First-principles data

Compound  Space group  Case  Functional  Remark  Result  lab value
NbNi7  Fm-3m  on the lattice of NbRh7  DFT (r2SCAN)  -  calculated energy gap 0.0 eV  -
Pt7Ni2  P-31m  spins ferromagnetic  MS-PBEl  -  electronic DOS in a window of about ±0.4 eV centered on the Fermi energy 0.924 states/eV per atom; spin polarisation in the vicinity of the Fermi level -22.16 %; max. atomic spin moment ms 1.213 μ_B  -
monoclinic NiPtBi₃  P2₁/m  at 4 GPa  r2SCAN+rVV10  -  calculated energy gap 0.0 eV  -
tetragonal CrCo₂Ge  P4/mmm  -  PET-OMat-S (machine-learned potential)  -  volume per atom 12 Å³ per atom  -
rhombohedral MgBe₂Zn₂S₅  R3m  -  DFT (r2SCAN)  -  volume per atom 18 Å³ per atom  -
hexagonal Hf₃Zr₃RuBi₂  P-62m  -  SevenNet-l3i5 (machine-learned potential)  without LO-TO splitting  top zone-centre optical mode 179 cm⁻¹  -
molybdic anhydride-II  P2₁/m  -  B1WC  -  onset energy of strong light absorption (abs. coeff. 10/μm) 4.290 eV; reflectivity at 589 nm 17.44 %; refractive index at a wavelength of 589 nm 2.434; extinction coefficient at 589 nm 0.000; refractive index at a wavelength of 193 nm 1.867; extinction coefficient at 193 nm 1.717  MoO3 (Pnma): refractive index 2.3
monoclinic SnPb₂STe₂  C2/m  Immm ordered phase  hybrid DFT (HSE06)  -  mass density 7.264 g/cc; mean NN distance 3.070 Å  -
monoclinic Se (elemental selenium)  C2/m  at 6 GPa  r2SCAN+D3(BJ)  doubtful  volume per atom 22 Å³ per atom  Se (P21/c) at ambient pressure: volume 30.13 Å³/atom (diffraction)
rock-salt stannous telluride  Fm-3m  -  PET-MAD-S 1.6 (machine-learned potential)  -  formation energy per atom -0.3 eV per atom  formation enthalpy -60.7 kJ/mol (298 K)
monoclinic BaSbSe₂F  P2₁/c  -  r2SCAN+D3(BJ)  -  a 14.17 Å; unit cell dimension b 6.287 Å; c lattice constant 6.214 Å; mass density 5.239 g/cc; mean NN distance 2.595 Å; lattice angle β of the conventional cell 92.91 deg  -
triclinic C₁₈H₁₂N₄  P-1  at 1.5 GPa  MVS  doubtful  reciprocal of the direction-averaged inverse hole effective mass 0.670 mₑ  -
monoclinic Bi₆Se₅  C2/m  -  WC  -  calculated energy gap 0.0 eV  -
monoclinic C₇H₈N₄Te  P2₁  -2% equibiaxial strain in (010)  HSE06+D3  -  longest C bond length in the first coordination shell 1.416 Å  -
triclinic AgAuGa₂Te₈  P-1  -  hybrid DFT (HSE06)  -  calculated energy gap 0.0 eV  -
CsRbAgBi  P21/m  -  hybrid DFT (HSE06)  -  formation energy per atom -0.4 eV per atom  -